First-principles data

- Ir1 Na2 O4 [#55]: r2SCAN meta-GGA mean atomic volume 12 Å³ per atom
- sodium beryllium fluoroborate (NaBe$_{2}$(BO$_{3}$)F$_{2}$) [#155]: r2SCAN meta-GGA crystal density 2.52 g/cm³, E$_{compound}$ − E$_{competing}$ phases 24 meV/atom, E$_{coh}$ 5.77 eV per atom
- gallium(II) sulfide (GaS) [#12]: r2SCAN+D4 mean atomic volume 22 Å³ per atom [measured: GaS (P63/mmc): volume = 21.57 Å³/atom (diffraction)]
- tetragonal bismuth cobaltite: r2SCAN meta-GGA shear modulus G 41 GPa, modulus of elasticity 106 GPa
- Cl1 I1 Pd1 [#7]: r2SCAN+rVV10 E$_{compound}$ − E$_{competing}$ phases 30 meV/atom
- Cl6 Cs2 Ti1 V1 [#164]: r2SCAN+U+rVV10 crystal density 3.48 g/cm³, E$_{compound}$ − E$_{competing}$ phases 13 meV/atom
- tetragonal scheelite BVO: r2SCAN meta-GGA shear modulus G 46.9 GPa, modulus of elasticity 127 GPa
- Ba2 Be1 H6 [#156]: r2SCAN meta-GGA magnetization M 0.0 μ_B/atom
- Ag1 F6 Si1 [#4]: r2SCAN meta-GGA crystal density 3.21 g/cm³, E$_{compound}$ − E$_{competing}$ phases 38 meV/atom, E$_{coh}$ 4.17 eV per atom
- RhPtBi3Sb [C2/m], no spin: r2SCAN meta-GGA crystal density 11.16 g/cm³, E$_{coh}$ 3.64 eV per atom, D(E$_{F}$) 0.462 per eV per atom
- Co1 In4 La1 Mg1 [#123]: r2SCAN meta-GGA bulk elastic modulus 67 GPa
- Cl6 Cr1 Cs2 Ti1 [#14]: r2SCAN+U calculated smallest valence-to-conduction band separation at the same k-point 1.60 eV
- Br2 Ca1 Cl1 Cs1 [#123]: r2SCAN+rVV10 mean atomic volume 34 Å³ per atom
- Br2 Cl1 Cs1 Ge1 [#8]: r2SCAN+rVV10 crystal density 3.93 g/cm³, E$_{compound}$ − E$_{competing}$ phases 1 meV/atom, E$_{coh}$ 3.18 eV per atom
- BGGS (BaGa$_{2}$GeS$_{6}$) [#1], spin-unpolarized: r2SCAN+rVV10 calculated smallest valence-to-conduction band separation at the same k-point 2.75 eV [measured: BaGa2GeS6 (trigonal, R3): band gap = 3.26 eV]
- KMgSb [P4/nmm]: HSEsol calculated E$_{gap}$ 1.9 eV
- Ga1 Nb4 Ti5 [#166]: DFT (PBE) mean atomic volume 17 Å³ per atom
- PrIr2B2 [Fddd], no spin: DFT (PBE) (remark: 4f levels left out) calculated E$_{gap}$ 0.0 eV
- Ba3 Fe1 O5 [#72]: r2SCAN meta-GGA largest site-resolved magnetic moment 2.81 Bohr magnetons, saturation magnetic polarisation J$_{s}$ 0.00 T, lowest energy among non-FM spin configurations, referenced to FM -2 meV per magnetic atom
- Ag2 Cs4 Te3 [#42]: r2SCAN meta-GGA calculated smallest valence-to-conduction band separation at the same k-point 2.49 eV
- Cl8 Cu3 K4 [#139]: r2SCAN+rVV10 lowest energy among non-FM spin configurations, referenced to FM -6.4 meV per magnetic atom
- Al1 B1 Be1 [#216]: r2SCAN+rVV10 magnetization M 0.0 μ_B/atom
- matlockite-type bismuth oxide iodide: rev-vdW-DF2 formation enthalpy -1.0 eV per atom
- Cr1 Ge2 Li1 O6 [#15]: r2SCAN+U crystal density 4.47 g/cm³, E$_{compound}$ − E$_{competing}$ phases 43 meV/atom
- Cs7Fe2F11 [I4/mmm]: r2SCAN+U largest site-resolved magnetic moment 3.45 Bohr magnetons, saturation magnetic polarisation J$_{s}$ 0.00 T, lowest energy among non-FM spin configurations, referenced to FM -5.7 meV per magnetic atom
- Ca3 Mn1 N3 [#63]: r2SCAN meta-GGA mean atomic volume 15 Å³ per atom
- ordered Sn$_{0.1}$Ge$_{0.8}$Si$_{0.1}$ [#8], spin-unpolarized: r2SCAN meta-GGA mean atomic volume 24 Å³ per atom
- B2 Mn1 O6 Zr1 [#148]: DFT (PBE) largest site-resolved magnetic moment 4.23 Bohr magnetons, saturation magnetic polarisation J$_{s}$ 0.00 T, lowest energy among non-FM spin configurations, referenced to FM -3 meV per magnetic atom
- B6 La2 Ni5 Os2 [#12]: DFT (PBE) crystal density 8.93 g/cm³, E$_{compound}$ − E$_{competing}$ phases 156 meV/atom, E$_{coh}$ 6.06 eV per atom, D(E$_{F}$) 0.51 per eV per atom
- KNaAl2S4 [C2]: HSEsol calculated E$_{gap}$ 4.3 eV
- ScCrP [Pnma], no spin: r2SCAN meta-GGA crystal density 4.90 g/cm³, E$_{coh}$ 4.53 eV per atom, D(E$_{F}$) 0.519 per eV per atom
- Na4 O5 W1 [#79]: HSE06 hybrid DFT calculated E$_{gap}$ 5.2 eV